First-principles data

Task: estimate the r²SCANh result for TbMnO$_{3}$ (terbium manganite) [Pnma] (remark: 4f levels left out).
Answer: calculated bandgap 2.18 eV
Experiment gives TbMnO3 (Pnma) a smallest direct gap of 1.7 eV (single crystal, 295 K, ellipsometry).

Q: What does DFT (LDA) give for HfGeO4 [I41/a]?
A: The elastic constant C$_{33}$ is 372 GPa, the elastic constant C$_{44}$ is 86.2 GPa and the elastic constant C$_{66}$ is 103 GPa.

Task: estimate the CAM-B3LYP result for ilmenite cobalt metatitanate (using the r2SCAN+U-optimized structure).
Answer: calculated bandgap 6.97 eV
As measured, it has a band gap of 2.25 eV.

Q: What does OFR2 give for YbTe (ytterbium monotelluride) [Fm$\bar{3}$m]?
A: The volume is 29.4 Å3/atom.
Experiment gives it a volume of 32.25 Å³/atom (diffraction).

Task: estimate the BEEF-vdW result for orthorhombic lead dibromide.
Answer: volume 40.4 Å3/atom
Experiment gives PbBr2 (Pnma) a volume of 30.32 Å³/atom (diffraction).

Q: What does HSEsol give for CsSCN (caesium thiocyanate) [Pnma]?
A: The calculated minimum direct band gap is 5.42 eV.

Task: estimate the RPBE result for perovskite NGO.
Answer: volume 12.3 Å3/atom
In experiments on it, the volume is 11.44 Å³/atom (diffraction).

Task: estimate the hybrid DFT (HSE06) result for baryte (barium sulphate).
Answer: static dielectric constant ε$_{0}$ 14.0
When BaSO4 (Pnma) is measured, the static permittivity is 12.6 (barite, single crystal, principal axis 2).

Task: estimate the BLYP result for Gd$_{4}$GaSbS$_{9}$ [Aea2].
Answer: cell parameter a 13.885 Å, b lattice parameter 14.408 Å and lattice constant c 14.707 Å
In the lab, it shows a = 13.573, b = 13.896, c = 14.098 Å (293 K, diffraction, on the paper's own axes).

Q: What does DFT (LDA) give for ferroelectric lithium metatantalate?
A: The cell parameter a is 5.073 Å and the lattice constant c is 13.660 Å.
As measured, it has a = 5.152, c = 13.777 Å (ferroelectric R3c, 300 K, hexagonal setting, powder XRD).

Task: estimate the DFT-PBEsol result for TlAgSe2 [P-31m].
Answer: cell parameter a 10.166 Å and lattice constant c 7.325 Å
Experimentally, it has a = 9.7, c = 8.25 Å (298 K).

Task: estimate the rev-vdW-DF2, Reuss's bound, as under hydrostatic pressure result for monoclinic ZrO2 [P21/c].
Answer: B$_{0}$ 151 GPa
Experimentally, it has a bulk modulus of 159 GPa (powder, 298 K, synchrotron X-ray diffraction under hydrostatic pressure).